{"formula": "C3H5NSe2", "sg": "P-1, No. 2", "case": "on the lattice of C3H5NS2", "xc": "HSE06+D3(BJ)", "calculated energy band gap [eV]": 3.03}
{"formula": "RhTeCl", "sg": "C2/m, No. 12", "xc": "r²SCAN+rVV10", "calculated energy band gap [eV]": 0.95, "expt.": "band gap = 0.7 eV (295 K, transmission EELS excitation onset)"}
{"formula": "C12H6Se6", "sg": "C2/c, No. 15", "xc": "PET-OMat-S+D3(BJ) (machine-learned potential)", "remark": "doubtful: it relaxed to a cell whose proportions differ from the given one's by over 8%", "lowest optical phonon frequency at Γ (imaginary shown as negative) [cm-1]": 33.12}
{"formula": "Sn3Ge3Se5Te", "sg": "P4mm, No. 99", "case": "+1.6% biaxial strain in the (001) plane, other dimensions held", "xc": "DFT (r2SCAN)", "calculated energy band gap [eV]": 0.42}
{"formula": "Cd4S2SeTe", "sg": "Pmm2, No. 25", "xc": "DFT (r2SCAN)", "energy relative to the P-4m2 ordering [meV/atom]": -3.212}
{"formula": "CdIn7", "sg": "Fm-3m", "xc": "hybrid DFT (HSE06)", "remark": "doubtful", "density of states N(E) averaged over approximately EF ± 0.2 eV [states/eV per atom]": 0.440}
{"formula": "Ga6AsBi5", "sg": "R3", "xc": "DFT (r2SCAN)", "density of states N(E) averaged over approximately EF ± 0.4 eV [states/eV per atom]": 0.067}
{"formula": "Cd2Zn5S4Se3", "sg": "R3m", "xc": "DFT (r2SCAN)", "atomic volume [Å3/atom]": 22.5}
{"formula": "C6Cl4BrNO", "sg": "P21, No. 4", "xc": "rVV10", "lowest optical phonon frequency at Γ (imaginary shown as negative) [cm-1]": 10.00}
{"formula": "PtSe2", "sg": "P63/mmc, No. 194", "xc": "vdW-DF2", "remark": "doubtful: it includes the strain energy of another functional's geometry", "E_f [eV per atom]": 0.23}
{"formula": "CsZn4P2As", "sg": "P4/mmm, No. 123", "xc": "PET-OMat-S (machine-learned potential)", "elastic tensor component C44 [GPa]": 13.75, "Hill-averaged Poisson ratio": 0.259, "longitudinal wave speed cL in a polycrystal [km/s]": 3.796, "shear sound speed (polycrystalline) [km/s]": 2.166, "Debye temperature derived from elastic moduli [K]": 252.3}
{"formula": "MgHfPtZn", "sg": "P-42m, No. 111", "xc": "hybrid DFT (HSE06)", "remark": "doubtful: it includes the strain energy of another functional's geometry", "E_f [eV per atom]": -0.67}
{"formula": "AuCu4Mg3Zn", "sg": "Fmm2, No. 42", "xc": "MS1", "remark": "doubtful: it includes the strain energy of another functional's geometry", "E_f [eV per atom]": -0.17}
{"formula": "Pb4SnSe3Te2", "sg": "R3m", "case": "+0.75% biaxial strain in the (11-20) plane", "xc": "DFT-PBEsol", "atomic volume [Å3/atom]": 30.2}
{"formula": "MnCoGe", "sg": "P63/mmc, No. 194", "case": "-0.75% uniaxial strain along [11-20]", "xc": "hybrid DFT (HSE06)", "remark": "doubtful", "E_strain [meV/atom]": 0.412, "uniaxial stress σ (positive in tension) [GPa]": -1.418}
{"formula": "Ba2HfGeO6", "sg": "P4/mmm, No. 123", "xc": "SevenNet-0 (machine-learned potential)", "K0 [GPa]": 156}
{"formula": "Na9NTe3", "sg": "Pm-3m", "xc": "PET-MAD-S 1.6 (machine-learned potential)", "K0 [GPa]": 23}
{"formula": "AlSe", "case": "sheet, -2% biaxial strain in its plane", "xc": "rev-vdW-DF2", "electron affinity (EA) [eV]": 4.05}
{"formula": "Ta4MoIr3", "sg": "I4/mmm, No. 139", "xc": "DFT-PBEsol", "E_f [eV per atom]": -0.35}
{"formula": "BaSr2Hg4", "sg": "Immm", "xc": "HISS", "density of states N(E) averaged over approximately EF ± 0.2 eV [states/eV per atom]": 0.690}
{"formula": "C2H6N10O2", "sg": "P-1, No. 2", "xc": "DFT (LDA)", "remark": "doubtful", "hole conductivity effective mass (directional harmonic mean) [m₀]": 5.961}
{"formula": "NiIrGe2", "sg": "P21/c, No. 14", "xc": "DFT (r2SCAN)", "atomic volume [Å3/atom]": 14.5}
{"formula": "Rb3ClBr2", "sg": "P-3m1, No. 164", "case": "on the lattice of Cs3ClBr2", "xc": "GW (G0W0@HSE06)", "calculated energy band gap [eV]": 7.19}
{"formula": "Nb3B2", "sg": "P4/mbm, No. 127", "xc": "PBEsol+DMFT", "calculated energy band gap [eV]": 0.00, "expt.": "band gap = 0 eV (metallic, no gap)"}